tetragonal FeRbSe₂ (I-42d, tetragonal) by r2SCAN+rVV10 -> ΔH_f -0.8 eV/atom
Ni3Fe2TcO8 (R-3m) by r2SCAN meta-GGA -> net magnetization 0.1 μB per atom
orthorhombic MnZr₂N (Cmcm, orthorhombic) by r2SCAN+rVV10 -> site magnetic moment (max.) 3.85 μ_B, magnetisation μ_0M 0.67 T, absolute DOS spin polarization at E_F 19 %, min(E_non-FM) − E_FM 14 meV per magnetic atom
CaRe2O7 (Cmc21) by r2SCAN meta-GGA -> ΔH_f -2.0 eV/atom
Fe2TiO4 (C2/m) by r2SCAN+U -> ΔH_f -2.3 eV/atom [measured: Fe2TiO4 (alloy, Fd-3m): formation enthalpy -1491 kJ/mol, or -2.207 eV/atom (298.15 K, assessed from experimental phase-equilibrium data)]
monoclinic PNH₃Cl₃ (P2₁/m, monoclinic), non-spin-polarized by r2SCAN+D4 -> ΔH_f -0.6 eV/atom
tetragonal Sn₂Ni₅Ca (I4/mcm, tetragonal) by r2SCAN+rVV10 -> computed energy band gap 0.0 eV
orthorhombic sodium triborate (NaB₃O₅) (Fdd2, orthorhombic) by DFT (PBE) -> ΔH_f -2.3 eV/atom [measured: Na2B6O10 (phase not stated): formation enthalpy -1094.7 kcal/mol (polycrystal, 298 K, solution calorimetry)]